Computed values

With PBEsol, we obtain for LiNaH2 (space group P4/mmm) ((001) biaxial strain, ε = -1%) an out-of-plane strain ε⊥ for the (001) orientation of 0.399 %.

With LDA, we obtain for Al2PAs (space group R3m) (+4.5% biaxial strain in the (0001) plane, other dimensions held) a calculated lowest direct bandgap of 1.490 eV.

With PBEsol+D3(BJ), we obtain for CsGeI2Br (space group P4/mmm) a calculated lowest direct bandgap of 0.213 eV.

In the lab, HfNCl (R-3m) shows a highest zone-centre phonon of 633 cm⁻¹ (Raman spectroscopy). Calculations on SmSI-type HfNCl with PBE+D3(BJ) (remark: without LO-TO splitting) yield a top zone-centre optical mode of 620 cm^-1.

With PBE+D3(BJ), we obtain for Hf2SSe3 (space group P3m1) ((0001) biaxial strain, ε = -1%) a unit cell dimension a of 3.655 angstrom, a c-axis length of 12.06 angstrom, a crystallographic density Dx of 7.449 g/cm^3, an average nearest-neighbour interatomic distance of 2.619 angstrom, a shortest bond length from Hf to its first coordination sphere of 2.537 angstrom and a longest Hf–X distance (X = first-shell neighbor) of 2.670 angstrom.

With r2SCAN, we obtain for a sheet of SnAsSe3 an EA of 4.48 eV.

With PBE, we obtain for MoP (space group Pnma) a density of electronic states g(E) within roughly 0.2 eV on either side of the Fermi level of 0.527 states/eV per atom.

When unstrained La2C3 (I-43d) is measured, the volume is 17.14 Å³/atom (diffraction). With PET-MAD-S 1.6 (machine-learned potential), we obtain for Pu2C3-type La2C3 ((001) biaxial strain, ε = +0.8%) a volume of 17.2 A^3/atom.

With rev-vdW-DF2, we obtain for WMoSeTe3 (space group P3m1) (at 1 GPa) (remark: without LO-TO splitting) a top zone-centre optical mode of 310 cm^-1.

With PET-OMAD-S+D3(BJ) (machine-learned potential), we obtain for ZnHgSeTe (space group R3m) ((0001) biaxial strain, ε = -1.2%) an energy relative to the unstrained structure of 2.220 meV per atom and a mean in-plane stress σ∥ (positive = tensile) of -1.110 GPa.

Calculations on WNbSi2 (space group Pmmm) (under 3 GPa) with PBEsol yield a density of electronic states g(E) within roughly 0.2 eV on either side of the Fermi level of 0.558 states/eV per atom and a mean Fermi speed of 6.456 10⁵ m/s.

Calculations on Zr2LaKO6 (space group Pmm2) with LDA (remark: doubtful) yield a harmonic mean of the directional hole effective masses of 2.101 m_e.

Calculations on Al2NP (space group R3m) ((0001) biaxial strain, ε = -1.2%) with LDA yield a volume of 14.4 A^3/atom.

In the lab, MoWS2Se2 (alloy, P63/mmc) shows an optical gap of 1.74 eV (nanostructure, UV-Vis absorbance). Calculations on MoWS2Se2 (space group P3m1) ((0001) biaxial strain, ε = +1.5%) with GFN1-xTB (tight binding) yield a calculated lowest direct bandgap of 1.121 eV.

With PBE, we obtain for Ga4Sb3As (space group Cm) a unit cell dimension a of 16.00 angstrom, a length of lattice vector b of 4.309 angstrom, a c-axis length of 7.441 angstrom, a crystallographic density Dx of 5.257 g/cm^3, an average nearest-neighbour interatomic distance of 2.597 angstrom and a lattice parameter β (conventional cell) of 117.7 °.

Calculations on Ga3YTe4 (space group I422) with PBEsol yield a density of electronic states g(E) within roughly 0.2 eV on either side of the Fermi level of 0.387 states/eV per atom.

Calculations on TiGeO4 (space group Cmmm) with PBE yield a heat of formation of -2.30 eV per atom.

With PBE+D3(BJ), we obtain for GaInS2 (space group P-6m2) (-0.75% strain applied along the [1-100] axis) a calculated lowest direct bandgap of 1.085 eV.

With r2SCAN+D3(BJ), we obtain for Al3As2Sb (space group I-4m2) (remark: doubtful) an electron band mass of 0.34 m_e.

Calculations on IrPtGeSi (space group Pm) (-0.5% biaxial strain in the (010) plane) with PBE yield a longest Ge–X distance (X = first-shell neighbor) of 2.944 angstrom and an out-of-plane strain ε⊥ for the (010) orientation of 0.498 %.

Experiment gives unstrained AlN (P63mc) a refractive index of 2.15 (infrared). Experiment gives unstrained AlN (zinc blende, F-43m) an electronic permittivity of 4.2. With PBE, we obtain for AlN (space group F-43m) (-0.8% biaxial strain in the (110) plane) a lowest Γ-point phonon frequency excluding acoustic modes (imaginary reported as negative) of 644.6 cm^-1, an average high-frequency dielectric constant of 4.595 and a directionally averaged long-wavelength refractive index of 2.144.

Calculations on ZnMgO2 (space group P3m1) (+1% strain applied along the [0001] axis) with PBEsol yield a unit cell dimension a of 3.253 angstrom, a c-axis length of 15.55 angstrom, a crystallographic density Dx of 4.253 g/cm^3, an average nearest-neighbour interatomic distance of 1.973 angstrom, a shortest bond length from O to its first coordination sphere of 1.962 angstrom and a longest O–X distance (X = first-shell neighbor) of 1.992 angstrom.

Calculations on Mo2NaO4 (space group I4_1/amd) with MS2 (remark: doubtful: the average over energy may be far from the value at the Fermi level itself, and can even change the other way) yield a density of electronic states g(E) within roughly 0.4 eV on either side of the Fermi level of 0.436 states/eV per atom.

Calculations on orthorhombic PbCsBr3 (+1% strain applied along the [100] axis) with r2SCAN+rVV10 yield an electron band mass of 0.71 m_e.